Simulation summary

| crystal | symmetry | case | measured | functional | remark | highest phonon wavenumber at q = 0 (without LO–TO splitting) [cm⁻¹] |
|---|---|---|---|---|---|---|
| Hg₂CrGe₂ | Imm2 | - | - | PET-OMat-S (machine-learned potential) | without LO-TO splitting | 184 |
| Al4P3As | R3m | - | - | GFN1-xTB (tight binding) | without LO-TO splitting | 423 |
| LaAlS₃ | I4̄m2 | - | - | DFT (PBEsol) | without LO-TO splitting | 409 |
| SnO₂ | P6₂22 | - | SnO2 (rutile, P42/mnm): highest zone-centre phonon = 779.2 cm⁻¹ (powder, Raman) | rigid-ion Morse (force field) | without LO-TO splitting | 902 |
| ScAlO₃ | R3c | - | - | rigid-ion Morse (force field) | without LO-TO splitting | 826 |
| ordered Ta₀.₅Nb₀.₅P | Imm2 | - | - | DFT (PBE) | without LO-TO splitting | 391 |
| Mn₂PtPd | Pmmm | - | - | MACE-MPA-0 (machine-learned potential) | not the ground state; without LO-TO splitting | 236 |
| CoNiSn2 | Pnnm | - | - | MACE-MPA-0 (machine-learned potential) | without LO-TO splitting | 225 |
| AgCuGeS₃ | Cm | - | - | DFT (PBE) | without LO-TO splitting | 367 |
| cubic SrTiO₃ | - | +1% [111] uniaxial strain | unstrained SrTiO3 (cubic perovskite, Pm-3m): highest zone-centre phonon = 546 cm⁻¹ (earlier experimental reports) | SevenNet-l3i5 (machine-learned potential) | without LO-TO splitting | 507 |
| CaF2-type PtAl₂ | - | under biaxial strain of +1% in the (001) plane | - | RPBE | without LO-TO splitting | 291 |
| SnSrTi₂O₆ | P4mm | - | - | DFT (PBE) | without LO-TO splitting | 837 |
| VIr₂NbO₈ | Pm | - | - | PET-OMat-S (machine-learned potential) | without LO-TO splitting | 731 |
| Bi₃As₅O₁₂ | P1 | - | - | SevenNet-0+D3(BJ) (machine-learned potential) | without LO-TO splitting | 752 |
| Rb2AuCuO2 | C2/m | - | - | PBE+U+D4 | without LO-TO splitting | 558 |
| WVC₂ | Pmm2 | - | - | MACE-MPA-0 (machine-learned potential) | without LO-TO splitting | 606 |
| ordered Mg₀.₅Cd₀.₅F₂ | Cmmm | under biaxial strain of -1.5% in the (010) plane | - | DFT-LDA | without LO-TO splitting | 557 |
| A15 V3Si | Pm-3n | at 8 GPa | - | PET-OMat-S (machine-learned potential) | without LO-TO splitting | 367 |
| MgCuNCl | I4̄m2 | - | - | PET-MAD-S 1.6 (machine-learned potential) | without LO-TO splitting | 633 |
| Hf3VO8 | P-4m2 | - | - | CHGNet 0.3.0 (machine-learned potential) | without LO-TO splitting | 673 |
| AlSb | - | under biaxial strain of +4.5% in the (111) plane | unstrained AlSb (F-43m): highest zone-centre phonon = 319 cm⁻¹ (infrared reststrahlen reflectivity) | DFT (PBEsol) | without LO-TO splitting | 302 |
| Li5NCl2 | R-3m | - | - | r2SCAN meta-GGA | without LO-TO splitting | 667 |
| ordered Cd₀.₅Zn₀.₅Se₀.₅Te₀.₅ | R3m | +1.5% [11̄00] uniaxial strain | - | r2SCAN meta-GGA | without LO-TO splitting | 204 |
| Ag2CuAl | I-4m2 | - | - | PET-MAD-S 1.6 (machine-learned potential) | without LO-TO splitting | 229 |